First-principles data

formula; symmetry; system; theory; remark; average volume per atom [Å³ per atom]; experiment
tetragonal RhPdNi₂Ge₂; P4mm; -; PBEsol; -; 13; -
tetragonal Hf₅Se₄; I4/m; -; HSE06; -; 21; -
tetragonal KMg₄As₃; P4/mmm; -; PET-OMat-S (machine-learned potential); -; 26; -
orthorhombic Ti₂RhNiAg₂Al₂; Fmm2; -; PET-OMat-S (machine-learned potential); -; 15; -
Ge2C3; Imma; -; r²SCAN+D3(BJ)-ATM; -; 12; -
rhombohedral PuB₂C; R3̄m; +4.5% biaxial strain in the (10-10) plane; PBEsol; -; 12; -
TaPd2Cu; I4/mmm; -; EAM (force field); doubtful: it relaxed to a cell whose proportions differ from the given one's by over 8%; 15; -
orthorhombic Co₅Ag₃; Pmm2; -; EAM (force field); -; 14; -
monoclinic PbHgSe₂; C2/m; -; WC; -; 26; -
triclinic C₁₆H₁₁N₃; P1̄; at 4 GPa; HSE06+D3; -; 8; C16H11N3 (P-1) at ambient pressure: volume 9.89 Å³/atom (293 K, diffraction)
monoclinic ordered Ga₁.₅Al₀.₅NAs; Pm; -2% biaxial strain in the (001) plane; PBEsol; -; 16; -
orthorhombic ordered Cs₀.₅Rb₁.₅PtSb₂; Amm2; -; r2SCAN; -; 37; -
monoclinic WTiV₂O₈; Cm; -; r2SCAN; -; 12; -
Pd2CuIn; P4/mmm; +2% biaxial strain in the (110) plane; PBEsol; -; 15; -
trigonal V₃NbAl₂N₂; P3m1; -; PET-MAD-S 1.6 (machine-learned potential); -; 12; -
La2NiGa4Ge2; I4/mmm; -; r2SCAN; -; 20; -
GeSb4Se7; P-3m1; +0.5% uniaxial strain along [1-100]; r²SCAN+rVV10; -; 26; -
tetragonal SmMn₂Sn₂; I4/mmm; -; r2SCAN; -; 24; -
EuCu2Ga2; P4/nmm; -; r2SCAN; -; 18; -
hexagonal La₆CuAuAl₆Si₄; P6̄2m; +4.5% biaxial strain in the (0001) plane; r2SCAN; -; 24; -
monoclinic C₇H₃F₂P; P2₁/m; -; SevenNet-l3i5+D3(BJ) (machine-learned potential); doubtful: it relaxed to a cell whose proportions differ from the given one's by over 8%; 12; -
InAl5P2As4; P3m1; -0.5% biaxial strain in the (0001) plane; r2SCAN; -; 23; -
hexagonal CaPt₆B₂; P6/mmm; -; HSE06; -; 16; -
tetragonal Fe₇Ge; I4/mmm; -; PET-OMat-S (machine-learned potential); -; 12; -